Simulation summary

Within revPBE+D3, epsilon-InSe (space group P-6m2) is found to have an elastic constant C44 of 14.76 GPa.
NbN (space group Fm-3m, #225) was studied in DFT (PBEsol), where its elastic constant C44 equals 85.05 GPa, its Poisson's ratio (Hill average) equals 0.311, its longitudinal speed of sound in a polycrystal equals 7.924 km/s, its transverse speed of sound in a polycrystal equals 4.151 km/s and its elastic Debye temperature equals 631.6 K. Experimentally, it has a C44 of 117 GPa (295 K, neutron scattering), a Poisson's ratio of 0.26 (sound velocity) and a Debye temperature of 363 K (calorimetric, heat capacity). Experimentally, NbN (hexagonal epsilon-NbN, P63/mmc) has a longitudinal speed of sound of 8.77 km/s (ceramic, 300 K, ultrasonic interferometry) and a transverse speed of sound of 4.91 km/s (ceramic, 300 K, ultrasonic interferometry).
Zn2GaIn3O8 (space group R-3m, #166) was studied in MACE-MPA-0 (machine-learned potential), where its elastic constant C44 equals 55.20 GPa, its Poisson's ratio (Hill average) equals 0.314, its longitudinal speed of sound in a polycrystal equals 5.860 km/s, its transverse speed of sound in a polycrystal equals 3.054 km/s and its elastic Debye temperature equals 437.1 K.
Within DFT (PBE), NbAs (space group I4_1md, #109) (on the lattice of NbP) is found to have an elastic constant C44 of 76.98 GPa, a Poisson's ratio (Hill average) of 0.323, a longitudinal speed of sound in a polycrystal of 6.649 km/s, a transverse speed of sound in a polycrystal of 3.399 km/s and an elastic Debye temperature of 450.1 K. Measurements on unstrained NbAs (Weyl semimetal phase, I41md) find a Debye temperature of 450 K (single crystal, calorimetric, thermal relaxation calorimetry).
LaScY2O6 (space group R3) was studied in SevenNet-0+D3(BJ) (machine-learned potential), where its elastic constant C44 equals 53.47 GPa, its Poisson's ratio (Hill average) equals 0.334, its longitudinal speed of sound in a polycrystal equals 6.321 km/s, its transverse speed of sound in a polycrystal equals 3.157 km/s and its elastic Debye temperature equals 431.7 K.
Mg (space group Fm-3m, #225) was studied in DFT (r2SCAN), where its elastic constant C44 equals 29.88 GPa, its Poisson's ratio (Hill average) equals 0.318, its longitudinal speed of sound in a polycrystal equals 5.860 km/s, its transverse speed of sound in a polycrystal equals 3.029 km/s and its elastic Debye temperature equals 357.3 K. Measurements on Mg (P63/mmc) find a Poisson's ratio of 0.29 (polycrystal, 295 K), a longitudinal speed of sound of 5.8 km/s and a transverse speed of sound of 3.163 km/s (293 K). Measurements on Mg (hcp, P63/mmc) find a Debye temperature of 400 K.
Within SevenNet-0 (machine-learned potential), AgScF4 (space group R-3m, #166) is found to have an elastic constant C44 of 11.54 GPa, a Poisson's ratio (Hill average) of 0.416, a longitudinal speed of sound in a polycrystal of 4.432 km/s, a transverse speed of sound in a polycrystal of 1.677 km/s and an elastic Debye temperature of 236.8 K.
Within SevenNet-0 (machine-learned potential), Ca2WTeO8 (space group I-4, #82) is found to have an elastic constant C44 of 18.00 GPa, a Poisson's ratio (Hill average) of 0.364, a longitudinal speed of sound in a polycrystal of 4.283 km/s, a transverse speed of sound in a polycrystal of 1.982 km/s and an elastic Debye temperature of 278.0 K.
ordered GaP0.8As0.2 (space group R3m, #160) was studied in PET-OMat-S (machine-learned potential), where its elastic constant C44 equals 42.19 GPa, its Poisson's ratio (Hill average) equals 0.232, its Vickers hardness (empirical estimate) equals 7.118 GPa, its longitudinal speed of sound in a polycrystal equals 5.640 km/s, its transverse speed of sound in a polycrystal equals 3.333 km/s and its elastic Debye temperature equals 395.9 K.
Within PET-MAD-S 1.6 (machine-learned potential), Ta3Zr2C5 (space group I4/mmm, #139) is found to have an elastic constant C44 of 114.0 GPa, a Poisson's ratio (Hill average) of 0.232, a longitudinal speed of sound in a polycrystal of 6.331 km/s, a transverse speed of sound in a polycrystal of 3.739 km/s and an elastic Debye temperature of 540.6 K.
Within PET-OMAD-S (machine-learned potential), ordered Ge1.5Sn1.5N4 (space group R3, #146) is found to have an elastic constant C44 of 50.01 GPa, a Poisson's ratio (Hill average) of 0.321, a Vickers hardness (empirical estimate) of 7.833 GPa, a longitudinal speed of sound in a polycrystal of 5.627 km/s, a transverse speed of sound in a polycrystal of 2.887 km/s and an elastic Debye temperature of 408.6 K.
Within MACE-MPA-0 (machine-learned potential), Ti2NbCN2 (space group P3m1, #156) is found to have an elastic constant C44 of 194.1 GPa, a Poisson's ratio (Hill average) of 0.257, a longitudinal speed of sound in a polycrystal of 8.917 km/s, a transverse speed of sound in a polycrystal of 5.097 km/s and an elastic Debye temperature of 778.3 K.
2H-GaSb was studied in WC, where its elastic constant C44 equals 23.92 GPa, its Poisson's ratio (Hill average) equals 0.255, its Vickers hardness (empirical estimate) equals 4.450 GPa, its longitudinal speed of sound in a polycrystal equals 4.046 km/s, its transverse speed of sound in a polycrystal equals 2.321 km/s and its elastic Debye temperature equals 249.7 K. Measurements on GaSb (F-43m) find a Knoop hardness of 450 kgf/mm² (25 g load, orientation-dependent), a longitudinal speed of sound of 4.3 km/s, a transverse speed of sound of 2.52 km/s and a Debye temperature of 265 K. Measurements on GaSb (zincblende, F-43m) find a Poisson's ratio of 0.31.
LiW6Se8 (space group R-3, #148) was studied in GFN1-xTB (tight binding), where its elastic constant C44 equals 33.61 GPa, its Poisson's ratio (Hill average) equals 0.329, its longitudinal speed of sound in a polycrystal equals 3.075 km/s, its transverse speed of sound in a polycrystal equals 1.553 km/s and its elastic Debye temperature equals 192.3 K.
Within DFT-LDA, Au (space group Fm-3m) is found to have an elastic constant C44 of 39.35 GPa. As measured, Au (Fm-3m) has a C44 of 41.5 GPa (fcc, single crystal, 298 K).
ordered InP0.75As0.25 (space group P3m1, #156) was studied in GFN1-xTB (tight binding), where its elastic constant C44 equals 17.01 GPa.